LDA run on trigonal ordered Ge₁.₅Si₁.₅N₄ in P31c, No. 159, neutral Si-site vacancy, 28-atom simulation cell (remark: doubtful: the moment doesn't fit the electron count, so bands are partly filled on this k-mesh) finished: calculated widest gap in the density of states around EF = 2.830 eV, calculated HOMO-LUMO gap = 0.000 eV
MACE-MPA-0+D3(BJ) (machine-learned potential) run on orthorhombic Al₂GaP₃ in Imm2, No. 44 finished: formation energy from the elements = -0.5 eV atom⁻¹
rVV10 run on ordered Bi₂S₁.₅Se₁.₅, 2D slab finished: E_vac − E_CBM = 4.5 eV
GGA-PBEsol run on W in Im-3m finished: density of states within about 0.4 eV of the Fermi energy = 0.482 states/eV per atom, Drude ħω_p (rms average over x, y and z) = 7.765 eV, (ρλ)_avg over directions = 7.952 10⁻¹⁶ Ω m²; vs lab value: plasma energy = 7 eV (infrared surface-wave interferometry); W (Im-3m): product of resistivity and mean free path = 10.1 10⁻¹⁶ Ω m² (film, by Fuchs' model, Fuchs-Sondheimer fit of resistivity against thickness)
GGA-PBE run on monoclinic WNbSi₄(100) surface in C2/m, No. 12, 4.0 Å thick film finished: surface energy = 2.1 J m-2
GGA-PBEsol run on monoclinic MoVH(010) surface in Cm, No. 8, 7.9 Å thick film finished: workfunction = 4.1 eV
LDA run on L10 CuAu(110) surface, 12.3 Å thick film finished: workfunction = 5.3 eV
rev-vdW-DF2 run on W₃Se₅S, 2D slab finished: formation energy from the elements = -0.5 eV atom⁻¹